{"formula": "zinc-blende MgTe", "xc": "mBJ", "calculated E_gap [eV]": 3.48, "observed": "band gap = 3.6 eV"}